First-principles data

We ran r²SCAN+D4 on Ba4Mg2AsO5 [P1] (far pair) and found that its theoretical widest gap near the Fermi level is 1.632 eV and its theoretical gap between filled and empty levels is 1.632 eV.
We ran PBEsol on triclinic InAl3Sb3As [P1] (remark: doubtful) and found that its mean electron mass is 0.08 m_e.
When La3Pt2NiZnSn2 [Amm2] is calculated with vdW-DF2 (remark: doubtful: the average over energy may be far from the value at the Fermi level itself, and can even change the other way), the density of states within about 0.2 eV of the Fermi level is 0.610 states/eV per atom.
When AuAl8 [I4/mmm] is calculated with r²SCAN, the lattice constant a is 8.489 Å, the lattice constant c is 3.976 Å, the density is 4.785 g/cm³, the mean distance to the nearest neighbour is 2.816 Å and the shortest distance between two atoms is 2.813 Å.
When the orthorhombic V2Ni3(110) surface [Cmcm] (8.3 Å slab) is calculated with r²SCAN, the work function is 3.92 eV.
When orthorhombic PbHfO3 [Ima2] is calculated with HSE06+BSE, the refractive index at 589 nm with excitons is 2.399.
When the (11-20) surface of ZrPdAg [P63/mmc] (9.4 Å film) is calculated with r²SCAN, the work function is 4.04 eV.
When the tetragonal Ga2Al3Sb5(100) surface [I-4m2] (8.7 Å slab) is calculated with HISS, the ionization energy is 5.37 eV.
When the tetragonal V4W5(110) surface [I4/mmm] (13.0 Å slab) is calculated with PET-OMat-S (machine-learned potential), the surface energy is 2.95 J/m2.
We ran r²SCAN on the (311) surface of Pd3In [Pm-3m] (4.8 Å film) and found that its mean distance to the nearest neighbour is 2.680 Å, its distance between the film's outermost nuclei is 3.364 Å and its shortest distance between two atoms is 2.661 Å.
We ran PBEsol on a neutral Pt-on-As antisite (site 2 of 2) in CaPtAs [P-6m2] (36-atom cell, from the pure elements) and found that its defect formation energy is 1.72 eV.
We ran LDA on Se replacing Te (Se_Te) in a sheet of GeTe (11.1% Se doping) and found that its ionization energy is 5.48 eV.
We ran LDA on a neutral O monovacancy (V_O) in cubic Ti6Sn2O [Fm-3m] (36-site supercell) and found that its density of states within about 0.4 eV of the Fermi level is 1.199 states/eV per atom.
When the (11-20) surface of KTlO2 [R-3m] (8.6 Å film) is calculated with SevenNet-0 (machine-learned potential), the surface energy is 0.52 J/m2.
When tetragonal Ti5Ru4Zn [P4/mmm] is calculated with HISS, the theoretical band gap is 0.00 eV.
We ran LDA on Ti replacing Sb (Ti_Sb) in tetradymite-type Sb2SeTe2 (1 in every 14 substituted) (remark: doubtful: the moment doesn't fit the electron count, so bands are partly filled on this k-mesh) and found that its theoretical widest gap near the Fermi level is 0.304 eV and its theoretical gap between filled and empty levels is 0.000 eV. Measurements on undoped Sb2SeTe2 (R-3m) find a band gap of 0.34 eV (296 K, optical transmission).
When tetragonal Ca2Mg3Y [P4/mmm] is calculated with HSE06, the density of states within about 0.2 eV of the Fermi level is 0.775 states/eV per atom.
We ran r²SCAN on a neutral Si monovacancy (V_Si) (site 2 of 2) in trigonal Ta2MoSi2C5 [P3m1] (40 atoms per supercell, pure elements as reference) and found that its defect formation energy is 4.34 eV.
We ran BLYP on Cl replacing O (Cl_O) (next to 2 B) in orthorhombic YBO2Se [Cmc21] (1 in every 12 substituted) (remark: doubtful: it includes the strain energy of another functional's geometry) and found that its substitution energy is 6.48 eV.
We ran HSE06 on Ti2MnSe4S2 [C2/m] (remark: doubtful: it includes the strain energy of another functional's geometry) and found that its energy of mixing from Ti2MnSe6 and Ti2MnS6 in the C2/m structure is -1.437 meV/atom.
When Sn substituting for As (next to 3 As, 2 Mo and 1 V) in VMoAs4 [Cm] (1 in 24) is calculated with HSE06, the density of states within about 0.4 eV of the Fermi level is 0.292 states/eV per atom.
When a sheet of monoclinic Hf3ZrSe6Te2 [Cm] (1L) is calculated with HSE06+D3, the theoretical band gap is 0.63 eV.
When As substituting for S in 2H-NbS2 [P63/mmc] (1 in 16) is calculated with SevenNet-l3i5 (machine-learned potential) (remark: doubtful: it includes the strain energy of another functional's geometry), the substitution energy is 1.80 eV.
We ran rVV10 on rhombohedral Ge2MnSe4 [R-3m] and found that its density of states within about 0.4 eV of the Fermi level is 0.486 states/eV per atom and its largest spin moment on one atom is 3.098 μB.
When tetragonal Co4Ga [I4/m] is calculated with PBEsol, the net moment is 1.04 μB/atom.
We ran r²SCAN+rVV10+SOC on Pb replacing Ga (Pb_Ga) in monoclinic GaAl3Sb4 [Pm] (1 in every 4 substituted) (remark: doubtful: it includes the strain energy of another functional's geometry) and found that its substitution energy is 1.26 eV.
When a sheet of brucite-type H2CoO2 (3L) is calculated with r²SCAN, the density of states within about 0.2 eV of the Fermi level is 1.008 states/eV per atom, the spin polarisation near the Fermi level is -100 % and the largest spin moment on one atom is 2.707 μB.
When orthorhombic CaPtZn3 [Cmcm] is calculated with PET-OMAD-S (machine-learned potential) (remark: without LO-TO splitting), the top optical phonon is 226 cm-1.
When the orthorhombic Sc4CP2(100) surface [Pbam] (12.9 Å slab) is calculated with SCAN+rVV10 (remark: doubtful: it includes the strain energy of another functional's geometry), the surface energy is 1.86 J/m2.
We ran BEEF-vdW on Sc replacing Zn (Sc_Zn) in ordered chalcopyrite ZnSnP2 (1 in every 10 substituted) and found that its theoretical widest gap near the Fermi level is 1.018 eV and its theoretical gap between filled and empty levels is 0.000 eV. Experiment gives undoped ZnSnP2 (chalcopyrite, I-42d) a band gap of 1.6 eV.
When the tetragonal Ni2Si(100) surface [P4/nmm] (5.1 Å slab) is calculated with HSE03, the theoretical band gap is 0.00 eV. As measured, bulk Ni2Si (Pnma) has a band gap of 0 eV (metallic, no gap).
When the trigonal Zr8NO2(10-10) surface [P-3m1] (17.5 Å slab) is calculated with PBEsol, the surface energy is 1.59 J/m2.